DFT results

Task: estimate the revPBE result for sodium iodide in Fm-3m, no. 225.
Answer: formation enthalpy -1.27 eV atom⁻¹
As measured, it has a formation enthalpy of -288 kJ/mol (298 K).

Q: What does DFT-PBEsol give for demicheleite-(Cl) (bismuth thiochloride)?
A: The mean atomic volume is 25.5 Å^3/atom.
When BiSCl (Pnma) is measured, the volume is 25.33 Å³/atom (diffraction).

Task: estimate the r2SCAN+rVV10 result for gamma-CuBr in F-43m (remark: without LO-TO splitting).
Answer: ω_max(Γ) 141 cm-1
When CuBr (F-43m) is measured, the highest zone-centre phonon is 138 cm⁻¹ (single crystal, 80 K, Raman).

Task: estimate the HSE06+D3 result for KSi2P3 in C2/c, no. 15.
Answer: lattice parameter a 10.020 Å, lattice constant b 10.019 Å, c-axis lattice parameter 20.697 Å and beta 96.94 °

Task: estimate the r2SCAN+D3 result for calcite-type magnesium carbonate.
Answer: isotropic shear modulus 73.8 GPa, E (polycrystalline average) 184 GPa, aggregate Poisson's ratio 0.245, elastic stiffness coefficient c11 275 GPa, elastic stiffness coefficient c12 77.4 GPa and elastic stiffness coefficient c13 62.9 GPa
When it is measured, the shear modulus is 67.93 GPa (calcite type, 298 K, Hill average of single-crystal stiffnesses, ultrasonic pulse), the Young's modulus is 169.7 GPa (magnesite), the Poisson's ratio is 0.247 (magnesite), the C11 is 259 GPa (magnesite, 298 K), the C12 is 75.6 GPa (magnesite) and the C13 is 58.8 GPa (ultrasonic).

Task: estimate the revPBE+D3 result for covellite copper(II) sulphide in P63/mmc, no. 194 (remark: the same as without the splitting, since it is a metal in revPBE+D3).
Answer: top Γ-point phonon frequency ν_max with the long-range dipole-dipole (LO-TO) correction 465 cm-1

Task: estimate the vdW-DF2 result for PbLi2GeS4 in I-42m, no. 121.
Answer: mean atomic volume 23.0 Å^3/atom

Q: What does DFT-PBE give for RbH3Se2O6 in P212121, no. 19?
A: The formation enthalpy is -1.05 eV atom⁻¹.

Q: What does PBE+D3 give for orthorhombic gadolinium ferrite?
A: The bulk modulus is 172 GPa.
Experimentally, GdFeO3 (Pnma) has a bulk modulus of 182 GPa (GdFeO3-type perovskite, isothermal, from high-pressure compression).

Q: What does HSE06+D3 give for Eu3Sb4S9 in Pnma, no. 62?
A: The lattice parameter a is 16.222 Å, the lattice constant b is 3.890 Å and the c-axis lattice parameter is 23.365 Å.
Experiment gives Eu3Sb4S9 (Pnma) a = 16.495, b = 4.031, c = 23.843 Å (diffraction, on the paper's own axes).

Q: What does RPBE give for pyrochlore Y2Ti2O7 in Fd-3m?
A: The elastic stiffness coefficient c33 is 316 GPa, the elastic stiffness coefficient c44 is 84.7 GPa and the elastic stiffness coefficient c66 is 84.7 GPa.
Experiment gives Y2Ti2O7 (Fd-3m) a C44 of 97.18 GPa (single crystal, resonant ultrasound spectroscopy).

Task: estimate the vdW-DF3-opt2 result for Cd4As2Br3 in Pa-3.
Answer: formation enthalpy -0.48 eV atom⁻¹

Task: estimate the r2SCAN+rVV10, harmonic result for SnZrS3 in Pnma, no. 62.
Answer: top Γ-point phonon frequency ν_max with the long-range dipole-dipole (LO-TO) correction 339 cm-1

Q: What does PBE0 give for hexagonal iron monogermanide in P6/mmm, no. 191?
A: The lattice parameter a is 5.066 Å and the c-axis lattice parameter is 4.213 Å.
Experiment gives it a = 4.998, c = 4.051 Å (single crystal, 293 K, single-crystal X-ray diffraction).

Q: What does DFT-PBEsol give for CsSCN in Pnma?
A: The theoretical minimum direct band gap is 4.20 eV.

Task: estimate the G₀W₀@r2SCAN, plus r2SCAN's shift by spin-orbit coupling result for sillenite Bi12GeO20 (structure from r2SCAN relaxation).
Answer: theoretical minimum direct band gap 3.77 eV

Q: What does r2SCAN0 give for Th3P4-type trihafnium tetranitride?
A: The bulk modulus is 228 GPa.
In the lab, it shows a bulk modulus of 250 GPa (cubic Th3P4 type, approximate, preliminary, pressure derivative fixed at 4).

Q: What does B3LYP give for terbium tetraboride in P4/mbm, no. 127?
A: The elastic stiffness coefficient c33 is 437 GPa, the elastic stiffness coefficient c44 is 106 GPa and the elastic stiffness coefficient c66 is 136 GPa.

Q: What does revTPSS give for tetragonal magnesium dihydride?
A: The mean atomic volume is 9.9 Å^3/atom.
When MgH2 (P42/mnm) is measured, the volume is 10.27 Å³/atom (diffraction).

Q: What does revTPSS give for Au2Hf in I4/mmm, no. 139?
A: The lattice parameter a is 3.514 Å and the c-axis lattice parameter is 8.707 Å.
Experiment gives Au2Hf (I4/mmm) a = 3.527, c = 8.663 Å (MoSi2 type).

Q: What does HSEsol give for GdFe3(BO3)4 in R32?
A: The theoretical band-gap energy is 3.77 eV.

Task: estimate the DFT (LDA) result for Heusler FeCo2Ge.
Answer: spin magnetic moment of Co 1.20 μB and spin magnetic moment of Fe 2.58 μB
When it is measured, the ordered moment is 2.56 μB (for Fe, 5 K, powder neutron diffraction).

Task: estimate the optB88-vdW result for marcasite iron ditelluride in Pnnm, no. 58.
Answer: theoretical minimum direct band gap 0.59 eV

Task: estimate the MS2 result for spherocobaltite (cobaltous carbonate).
Answer: bulk modulus 131 GPa
Experimentally, it has a bulk modulus of 125 GPa (calcite structure, powder, 300 K, high-pressure energy-dispersive XRD).

Q: What does AM05 give for bunsenite (nickelous oxide)?
A: The lattice parameter a is 4.117 Å.
Measurements on it find a = 4.18 Å.

Task: estimate the r2SCAN0 result for euclase (BeAlSiO5H).
Answer: lattice parameter a 4.606 Å, lattice constant b 14.246 Å, c-axis lattice parameter 4.750 Å and beta 100.23 °
In experiments on it, c = 4.633 Å (euclase, monoclinic, single crystal, 300 K, P21/a setting, single-crystal XRD, on the paper's own axes).

Task: estimate the HISS result for stannite CZGeSe (structure from r2SCAN relaxation).
Answer: theoretical minimum direct band gap 1.22 eV
In the lab, Cu2ZnGeSe4 (I-4) shows a band gap of 1.38 eV (powder, diffuse reflectance).

Q: What does RPBE give for X2 phase yttrium oxyorthosilicate?
A: The static dielectric constant is 12.9.
In experiments on Y2SiO5 (C2/c), the static permittivity is 9.8 (least principal value, infrared generalized ellipsometry).

Task: estimate the r2SCANh result for Cs2AgBiCl6 double perovskite in Fm-3m.
Answer: theoretical minimum direct band gap 3.86 eV

Task: estimate the r2SCAN0 result for cadmium monoxide in Fm-3m, no. 225.
Answer: theoretical minimum direct band gap 3.47 eV
In experiments on it, the smallest direct gap is 2.28 eV (100 K, thermoreflectance).

Q: What does revPBE+D3 give for rhombohedral bismuth(III) iodide?
A: The mean atomic volume is 41.0 Å^3/atom.
Experiment gives it a volume of 42.23 Å³/atom (diffraction).

Task: estimate the DFT (LDA) result for rubidium tetrachloroaurate(III) in C2/c, no. 15.
Answer: formation enthalpy -1.13 eV atom⁻¹
Experiment gives it a formation enthalpy of -614 kJ/mol (isoperibol solution calorimetry).